{"formula": "Nb4Zr3HfN4", "sg": "I4mm", "xc": "MACE-MPA-0 (machine-learned potential)", "formation energy [eV per atom]": -1.16}
{"formula": "Li2TlCl3", "sg": "Immm", "xc": "BEEF-vdW", "remark": "doubtful: the result may have an error that comes from the set-up or the analysis", "lowest optical phonon at the zone centre (negative if imaginary) [cm⁻¹]": 25.50}
{"formula": "CdAu2Ce", "sg": "Fm-3m", "xc": "TASK", "density of states within about 0.2 eV of the Fermi level [states/eV per atom]": 1.095, "spin polarisation near the Fermi level [%]": 41.81, "largest spin moment on one atom [μB]": 0.921}
{"formula": "Lu2Al2GaN5", "sg": "R-3m", "case": "-3.6% uniaxial strain along [1-100]", "xc": "PBEsol", "volume [Å³ per atom]": 10.3}
{"formula": "BeLiVO4", "sg": "I-4", "case": "+2.25% biaxial strain in the (100) plane", "xc": "HSE06+BSE", "binding energy of the lowest direct exciton [eV]": 2.181, "energy of the lowest bright exciton [eV]": 3.483, "refractive index at 589 nm with excitons": 1.952}
{"formula": "NaCsS", "sg": "R-3m", "experiment": "NaCsS (P4/nmm): volume 30.43 Å³/atom (diffraction)", "xc": "r2SCAN", "volume [Å³ per atom]": 34.6}
{"formula": "Al2In2PAs3", "sg": "P3m1", "xc": "SOGGA", "lowest optical phonon at the zone centre (negative if imaginary) [cm⁻¹]": 37.33}
{"formula": "HgRbCsO2", "sg": "I4mm", "xc": "B3LYP", "computed smallest direct gap [eV]": 3.886}